We ran MS-PBEl on PdAuIn4 (P4/mmm) and found that its density of states within about 0.2 eV of the Fermi level is 0.321 states/eV per atom. We ran TM on Ga2Bi2S5 (P-3m1) and found that its density of states within about 0.2 eV of the Fermi level is 0.164 states/eV per atom. We ran SG4 on Ca2PtNi3 (R-3m) and found that its density of states within about 0.2 eV of the Fermi level is 0.880 states/eV per atom. We ran optB88-vdW on Ag4Au5Cu (P2/m) and found that its density of states within about 0.2 eV of the Fermi level is 0.251 states/eV per atom. When HgBiSb (C2/m) is calculated with M11-L, the density of states within about 0.2 eV of the Fermi level is 0.178 states/eV per atom. We ran HSE06 on orthorhombic TiTaCu₅Pt (Pmm2, No. 25) and found that its density of states within about 0.2 eV of the Fermi level is 0.512 states/eV per atom. When orthorhombic Ti₃InO (Cmcm, No. 63) is calculated with r²SCAN, the density of states within about 0.2 eV of the Fermi level is 0.562 states/eV per atom. When B2 W₀.₅Mo₀.₅ (Pm3̄m, No. 221) (+2% biaxial strain in the (001) plane, other dimensions held) is calculated with r²SCAN, the density of states within about 0.2 eV of the Fermi level is 0.488 states/eV per atom, the mean Fermi velocity is 6.210 10⁵ m/s, the energy relative to the unstrained cell is 25.67 meV/atom and the mean in-plane stress, positive in tension is 12.79 GPa. When orthorhombic V₂FeIr₃ (Cmmm, No. 65) is calculated with r2SCAN+rVV10 (remark: doubtful), the density of states within about 0.2 eV of the Fermi level is 0.601 states/eV per atom, the spin polarisation near the Fermi level is -35.40 % and the largest spin moment on one atom is 2.841 μB. We ran LAK on monoclinic HfNb₃Si₂Ge₂ (Pm, No. 6) and found that its density of states within about 0.2 eV of the Fermi level is 0.504 states/eV per atom. When tetragonal CuPtNiGa (P4/nmm, No. 129) (on the lattice of PtAuNiGa) is calculated with r²SCAN, the density of states within about 0.2 eV of the Fermi level is 0.440 states/eV per atom. We ran GGA-PBEsol on tetragonal V₈Au (I4/mmm, No. 139) (+2% uniaxial strain along [001]) and found that its density of states within about 0.2 eV of the Fermi level is 0.999 states/eV per atom, its energy relative to the unstrained cell is 3.128 meV/atom and its uniaxial stress, positive in tension is 3.800 GPa. We ran HSE06 on Ti2V2Cu3 (P3m1) and found that its density of states within about 0.2 eV of the Fermi level is 0.750 states/eV per atom. When Ag2In2GaSn3 (C222) (+1% biaxial strain in the (100) plane) is calculated with r²SCAN (remark: doubtful), the density of states within about 0.2 eV of the Fermi level is 0.322 states/eV per atom. When hexagonal NbSe (P6̄m2, No. 187) (on the lattice of NbS) is calculated with HSE06, the density of states within about 0.2 eV of the Fermi level is 0.440 states/eV per atom and the mean Fermi velocity is 7.232 10⁵ m/s. When hexagonal Mg₃La₃NiPd₂ (P6̄2m, No. 189) (-1% biaxial strain in the (10-10) plane) is calculated with GGA-PBEsol, the density of states within about 0.2 eV of the Fermi level is 0.739 states/eV per atom, the energy relative to the unstrained cell is 1.183 meV/atom and the mean in-plane stress, positive in tension is -0.861 GPa. When orthorhombic Pt₃Co₃Al₂ (Pmmm, No. 47) is calculated with r2SCAN+rVV10, the density of states within about 0.2 eV of the Fermi level is 0.502 states/eV per atom, the spin polarisation near the Fermi level is -61.12 % and the largest spin moment on one atom is 1.834 μB. We ran vdW-DF2 on tetragonal FeIn₂S₄ (I4̄, No. 82) (-1.5% biaxial strain in the (110) plane, other dimensions held) and found that its density of states within about 0.2 eV of the Fermi level is 0.520 states/eV per atom, its spin polarisation near the Fermi level is -99.97 % and its largest spin moment on one atom is 3.198 μB. When tetragonal Ti₂Fe₂Rh₂SiAl (P4̄m2, No. 115) is calculated with BEEF-vdW, the density of states within about 0.2 eV of the Fermi level is 0.486 states/eV per atom, the spin polarisation near the Fermi level is 90.46 % and the largest spin moment on one atom is 0.603 μB. When rhombohedral NbSnPtSe₆ (R3, No. 146) (at 1 GPa) is calculated with r2SCAN+D3(BJ), the density of states within about 0.2 eV of the Fermi level is 0.388 states/eV per atom. When CuNiO2 (I4122) (+1% biaxial strain in the (100) plane) is calculated with HISS, the density of states within about 0.2 eV of the Fermi level is 0.350 states/eV per atom, the energy relative to the unstrained cell is 1.106 meV/atom and the mean in-plane stress, positive in tension is 2.103 GPa. When tetragonal CrCo₃ (I4/mmm, No. 139) (+1% biaxial strain in the (001) plane) is calculated with mBEEF (remark: doubtful), the density of states within about 0.2 eV of the Fermi level is 0.797 states/eV per atom, the mean Fermi velocity is 2.992 10⁵ m/s, the spin polarisation near the Fermi level is -53.75 % and the largest spin moment on one atom is 2.322 μB. We ran r2SCAN+rVV10 on trigonal TaMoCN (P3m1, No. 156) and found that its density of states within about 0.2 eV of the Fermi level is 0.260 states/eV per atom. When monoclinic V₂Cr₂C₃ (C2/m, No. 12) (+1.5% biaxial strain in the (001) plane) is calculated with GGA-PBEsol, the density of states within about 0.2 eV of the Fermi level is 0.671 states/eV per atom, the energy relative to the unstrained cell is 6.266 meV/atom and the mean in-plane stress, positive in tension is 7.276 GPa. When IrPtNi2Al4 (I4mm) (+3% uniaxial strain along [110]) is calculated with GGA-PBEsol, the density of states within about 0.2 eV of the Fermi level is 0.471 states/eV per atom, the energy relative to the unstrained cell is 2.143 meV/atom and the uniaxial stress, positive in tension is 1.345 GPa. We ran r²SCAN on LaYRe2CSi2 (Cm) (on the lattice of LaYFe2CSi2) and found that its density of states within about 0.2 eV of the Fermi level is 0.481 states/eV per atom. When tetragonal Au₅Zn₄Ge (P4/mmm, No. 123) is calculated with r²SCAN, the density of states within about 0.2 eV of the Fermi level is 0.223 states/eV per atom. In the lab, unstrained Ni (Fm-3m) shows an ordered moment of 0.62 μB (for Ni, neutron scattering). We ran TPSS on face-centered cubic Ni (-1.5% uniaxial strain along [111]) and found that its density of states within about 0.2 eV of the Fermi level is 1.517 states/eV per atom, its mean Fermi velocity is 2.960 10⁵ m/s, its spin polarisation near the Fermi level is -78.83 %, its largest spin moment on one atom is 0.647 μB, its energy relative to the unstrained cell is 2.963 meV/atom and its uniaxial stress, positive in tension is -5.576 GPa. When TiSe2 (R-3m) (at 4 GPa) is calculated with rev-vdW-DF2, the density of states within about 0.2 eV of the Fermi level is 0.356 states/eV per atom and the mean Fermi velocity is 4.380 10⁵ m/s. We ran GGA-PBEsol on tetragonal YCrPd₆ (P4/mmm, No. 123) (remark: not the ground state) and found that its density of states within about 0.2 eV of the Fermi level is 1.064 states/eV per atom, its spin polarisation near the Fermi level is 45.35 %, its largest spin moment on one atom is 2.838 μB, its magnetocrystalline anisotropy (positive for an easy axis) is -0.002 meV/atom, its magnetocrystalline anisotropy per volume (positive for an easy axis) is -0.023 MJ/m³ and its orbital moment of the most magnetic element is 0.016 μB. When trigonal RuCu₂Al₃ (P3̄m1, No. 164) is calculated with rev-vdW-DF2, the density of states within about 0.2 eV of the Fermi level is 0.309 states/eV per atom. When tetragonal CsO₂ is calculated with optB88-vdW (remark: doubtful: the average over energy may be far from the value at the Fermi level itself, and can even change the other way), the density of states within about 0.2 eV of the Fermi level is 2.293 states/eV per atom.